DFT results

## Cs3RbH4 (space group Pm-3m)
DFT-PBEsol results
v_L (polycrystal): 2.473 km/s
isotropic aggregate V_S: 1.504 km/s
Debye temperature from elastic constants: 159.8 K

## Mn₃MgC (space group Pm3̄m, no. 221)
DFT-r2SCAN results
remark: doubtful
v_L (polycrystal): 6.322 km/s
isotropic aggregate V_S: 4.113 km/s
Debye temperature from elastic constants: 565.7 K

## C (carbon) (space group Fd3̄m, no. 227)
DFT-PBE results
v_L (polycrystal): 17.98 km/s
isotropic aggregate V_S: 12.24 km/s
Debye temperature from elastic constants: 2222 K
experimental value: longitudinal speed of sound 17.5 km/s (diamond), transverse speed of sound 12.8 km/s (diamond), Debye temperature 2230 K (diamond)

## MnFeCo2 (space group P4mm)
DFT-PBEsol results
remark: doubtful
v_L (polycrystal): 6.096 km/s
isotropic aggregate V_S: 3.745 km/s
Debye temperature from elastic constants: 566.6 K

## Sr₄TeS₃ (space group Pm3̄m, no. 221)
DFT-r2SCAN results
v_L (polycrystal): 4.694 km/s
isotropic aggregate V_S: 2.787 km/s
Debye temperature from elastic constants: 294.6 K

## InAl₂Ga₃N₆ (space group Cm, no. 8)
MACE-MPA-0 (machine-learned potential) results
v_L (polycrystal): 7.399 km/s
isotropic aggregate V_S: 4.270 km/s
Debye temperature from elastic constants: 617.0 K

## AlIn₂Ga₉N₁₂ (space group P31m, no. 157)
PET-OMat-S+D3(BJ) (machine-learned potential) results
v_L (polycrystal): 7.028 km/s
isotropic aggregate V_S: 4.023 km/s
Debye temperature from elastic constants: 580.1 K

## Ca3GeS (space group Pm-3m)
SevenNet-0 (machine-learned potential) results
v_L (polycrystal): 5.742 km/s
isotropic aggregate V_S: 3.090 km/s
Debye temperature from elastic constants: 333.7 K

## cubic Ag2O (space group Pn-3m)
DFT-PBE results
remark: doubtful
v_L (polycrystal): 3.219 km/s
isotropic aggregate V_S: 0.385 km/s
Debye temperature from elastic constants: 49.54 K
experimental value: Debye temperature 90 K

## zinc-blende GaSb (space group F-43m)
PET-OMAD-S (machine-learned potential) results
v_L (polycrystal): 3.851 km/s
isotropic aggregate V_S: 2.161 km/s
Debye temperature from elastic constants: 234.4 K
experimental value: longitudinal speed of sound 4.26 km/s (298 K), transverse speed of sound 2.52 km/s, Debye temperature 269 K (from the low-temperature elastic constants, on a single crystal)

## SnGe₂CSi₈ (space group P1, no. 1)
PET-OMAD-S (machine-learned potential) results
v_L (polycrystal): 6.527 km/s
isotropic aggregate V_S: 3.689 km/s
Debye temperature from elastic constants: 455.6 K

## MgZn₂CdO₄ (space group Pm, no. 6)
DFT-PBEsol results
v_L (polycrystal): 5.640 km/s
isotropic aggregate V_S: 2.482 km/s
Debye temperature from elastic constants: 356.0 K